## MgGa2Te4 [P-42m]
r²SCAN results
volume per atom: 32.5 Å3/atom

## strontium stannate [Cmcm], -1.6% uniaxial strain parallel to [100]
PBEsol+D3 results
volume per atom: 13.1 Å3/atom
experimental value: unstrained SrSnO3 (Pnma): volume 13.13 Å³/atom (diffraction)